Simulation summary

Q: What does r²SCAN+D3(BJ)-ATM give for hexagonal Pd<sub>2</sub>Ge [P-62m]?
A: The density of states N(E) averaged over approximately E<sub>F</sub> ± 0.2 eV is 0.234 states/eV per atom.

Task: estimate the r²SCAN+D4 result for Zn<sub>2</sub>Si [Fm-3m].
Answer: density of states N(E) averaged over approximately E<sub>F</sub> ± 0.2 eV 0.188 states/eV per atom and Fermi-surface average of v<sub>F</sub> 10.21 10⁵ m/s

Q: What does HSE06 give for V<sub>2</sub>PdSi<sub>2</sub> [Immm]?
A: The density of states N(E) averaged over approximately E<sub>F</sub> ± 0.2 eV is 0.321 states/eV per atom.

Task: estimate the rev-vdW-DF2 result for GeSc<sub>2</sub>STe<sub>3</sub> [R3m].
Answer: density of states N(E) averaged over approximately E<sub>F</sub> ± 0.2 eV 0.248 states/eV per atom

Q: What does v2-sregTM give for YScPt<sub>4</sub>Al<sub>2</sub> [P-6m2]?
A: The density of states N(E) averaged over approximately E<sub>F</sub> ± 0.2 eV is 0.542 states/eV per atom.

Task: estimate the r2SCAN result for ordered GeAs<sub>0.25</sub>P<sub>0.75</sub> [I4mm] (at 6 GPa).
Answer: density of states N(E) averaged over approximately E<sub>F</sub> ± 0.2 eV 0.183 states/eV per atom

Q: What does WC give for Ti<sub>3</sub>Sn [Pm-3m] (ε<sub>biax</sub> = -0.8% in the (001) plane)?
A: The density of states N(E) averaged over approximately E<sub>F</sub> ± 0.2 eV is 1.455 states/eV per atom, the Fermi-surface average of v<sub>F</sub> is 2.014 10⁵ m/s, the E(ε) − E(0) is 0.335 meV per atom and the mean biaxial stress (tension positive) is -0.338 GPa.

Task: estimate the PBEsol result for BaNi<sub>2</sub>Cd [R-3m].
Answer: density of states N(E) averaged over approximately E<sub>F</sub> ± 0.2 eV 0.653 states/eV per atom and Fermi-surface average of v<sub>F</sub> 4.584 10⁵ m/s

Task: estimate the PBEsol result for ordered LuTe<sub>0.5</sub>S<sub>0.5</sub> [R3m].
Answer: density of states N(E) averaged over approximately E<sub>F</sub> ± 0.2 eV 0.152 states/eV per atom and Fermi-surface average of v<sub>F</sub> 3.684 10⁵ m/s

Task: estimate the PBEsol result for CaMn2As2 [P-3m1] (+2% biaxial strain in the (0001) plane) (remark: not the ground state).
Answer: density of states N(E) averaged over approximately E<sub>F</sub> ± 0.2 eV 0.714 states/eV per atom, spin polarization P close to the Fermi level -6.77 %, largest local magnetic moment (spin contribution) 2.353 μ_B, E(ε) − E(0) 6.902 meV per atom and mean biaxial stress (tension positive) 2.742 GPa

Q: What does r2SCAN give for Zr<sub>2</sub>TiCu [P4/mmm]?
A: The density of states N(E) averaged over approximately E<sub>F</sub> ± 0.2 eV is 0.753 states/eV per atom and the Fermi-surface average of v<sub>F</sub> is 2.968 10⁵ m/s.

Q: What does LDA (VWN) give for WTiSiC<sub>3</sub> [P3m1]?
A: The density of states N(E) averaged over approximately E<sub>F</sub> ± 0.2 eV is 0.387 states/eV per atom.

Q: What does rVV10 give for WSnS<sub>2</sub>Se<sub>2</sub> [P-6m2]?
A: The density of states N(E) averaged over approximately E<sub>F</sub> ± 0.2 eV is 0.338 states/eV per atom, the isotropic shear modulus μ (Hill approximation) is 11.98 GPa, the polycrystalline Young's modulus (Hill) is 32.88 GPa, the elastic constant C<sub>11</sub> is 105.1 GPa, the elastic constant C<sub>12</sub> is 48.86 GPa and the elastic constant C<sub>13</sub> is 17.23 GPa.

Q: What does mBEEF give for LaRu<sub>2</sub>Ge<sub>2</sub> [I4/mmm]?
A: The density of states N(E) averaged over approximately E<sub>F</sub> ± 0.2 eV is 0.425 states/eV per atom.

Task: estimate the WC+SOC result for HfTaIn4 [P4/mmm].
Answer: density of states N(E) averaged over approximately E<sub>F</sub> ± 0.2 eV 0.459 states/eV per atom

Q: What does WC give for ScRhCu2 [I4/mmm]?
A: The density of states N(E) averaged over approximately E<sub>F</sub> ± 0.2 eV is 0.318 states/eV per atom and the Fermi-surface average of v<sub>F</sub> is 4.538 10⁵ m/s.

Q: What does PBEsol give for LaAu<sub>4</sub>ZnIn [I-4m2]?
A: The density of states N(E) averaged over approximately E<sub>F</sub> ± 0.2 eV is 0.372 states/eV per atom, the isotropic shear modulus μ (Hill approximation) is 31.61 GPa, the polycrystalline Young's modulus (Hill) is 86.89 GPa, the elastic constant C<sub>11</sub> is 171.3 GPa, the elastic constant C<sub>12</sub> is 103.3 GPa and the elastic constant C<sub>13</sub> is 74.15 GPa.

Task: estimate the AM05 result for YbNi4Cd [F-43m] (-3% biaxial strain in the (111) plane).
Answer: density of states N(E) averaged over approximately E<sub>F</sub> ± 0.2 eV 2.042 states/eV per atom

Q: What does rev-vdW-DF2 give for Ni<sub>2</sub>B [I4/mcm] (+2.4% [001] uniaxial strain)?
A: The density of states N(E) averaged over approximately E<sub>F</sub> ± 0.2 eV is 0.585 states/eV per atom.

Task: estimate the r2SCAN result for Sn2GeC5 [P3m1].
Answer: density of states N(E) averaged over approximately E<sub>F</sub> ± 0.2 eV 0.042 states/eV per atom

Task: estimate the r²SCAN+rVV10 result for NiMgGe [P4/nmm] (lattice fixed to that of NiAlGe).
Answer: density of states N(E) averaged over approximately E<sub>F</sub> ± 0.2 eV 0.466 states/eV per atom

Q: What does BLYP give for CdPtSn<sub>2</sub>O<sub>6</sub> [Cmmm] (+0.75% [001] uniaxial strain)?
A: The density of states N(E) averaged over approximately E<sub>F</sub> ± 0.2 eV is 0.104 states/eV per atom, the E(ε) − E(0) is 0.412 meV per atom and the stress along the uniaxial loading direction (positive for tension) is 1.242 GPa.

Task: estimate the LDA result for CaCu5-type SrPt<sub>5</sub>.
Answer: density of states N(E) averaged over approximately E<sub>F</sub> ± 0.2 eV 0.583 states/eV per atom

Task: estimate the HSE06 result for TaAu [P4/mmm].
Answer: density of states N(E) averaged over approximately E<sub>F</sub> ± 0.2 eV 0.517 states/eV per atom and Fermi-surface average of v<sub>F</sub> 7.811 10⁵ m/s

Task: estimate the r2SCAN result for BaCrF<sub>6</sub> [R-3m] (ε<sub>biax</sub> = +0.5% in the (0001) plane) (remark: doubtful: the run may have ended in a false, metastable or unconverged electronic or spin state).
Answer: density of states N(E) averaged over approximately E<sub>F</sub> ± 0.2 eV 0.638 states/eV per atom and spin polarization P close to the Fermi level 100 %

Q: What does r2SCAN give for γ-FeSi<sub>2</sub> (ε<sub>biax</sub> = +0.5% in the (111) plane)?
A: The density of states N(E) averaged over approximately E<sub>F</sub> ± 0.2 eV is 0.844 states/eV per atom, the Fermi-surface average of v<sub>F</sub> is 4.240 10⁵ m/s, the E(ε) − E(0) is 0.494 meV per atom and the mean biaxial stress (tension positive) is 1.159 GPa.

Task: estimate the r2SCAN result for NbW<sub>2</sub> [C2/m].
Answer: density of states N(E) averaged over approximately E<sub>F</sub> ± 0.2 eV 0.443 states/eV per atom

Q: What does PBEsol give for Mo<sub>6</sub>B<sub>3</sub>C [Amm2] (-1.5% biaxial (001) strain at constant perpendicular cell length)?
A: The density of states N(E) averaged over approximately E<sub>F</sub> ± 0.2 eV is 0.476 states/eV per atom, the E(ε) − E(0) is 11.97 meV per atom and the mean biaxial stress (tension positive) is -12.03 GPa.

Task: estimate the r2SCAN result for CuAg<sub>3</sub> [Pm-3m].
Answer: density of states N(E) averaged over approximately E<sub>F</sub> ± 0.2 eV 0.258 states/eV per atom, direction-averaged Drude plasma frequency 8.727 eV and direction-averaged ρλ 8.645 10⁻¹⁶ Ω m²

Task: estimate the AM05 result for CaNiZn [Imma] (lattice fixed to that of CaNiAu).
Answer: density of states N(E) averaged over approximately E<sub>F</sub> ± 0.2 eV 0.679 states/eV per atom

Task: estimate the PBEsol result for L21 NbCo<sub>2</sub>Al.
Answer: density of states N(E) averaged over approximately E<sub>F</sub> ± 0.2 eV 0.353 states/eV per atom, Fermi-surface average of v<sub>F</sub> 3.096 10⁵ m/s, spin polarization P close to the Fermi level 52.12 % and largest local magnetic moment (spin contribution) 1.014 μ_B
Experimentally, it has an ordered moment of 0.67 μB (for Co).

Q: What does SCAN+rVV10 give for Mg<sub>2</sub>CoAg [P4/mmm] (lattice fixed to that of Mg<sub>2</sub>PtAg)?
A: The density of states N(E) averaged over approximately E<sub>F</sub> ± 0.2 eV is 0.274 states/eV per atom, the spin polarization P close to the Fermi level is 10.49 % and the largest local magnetic moment (spin contribution) is 1.745 μ_B.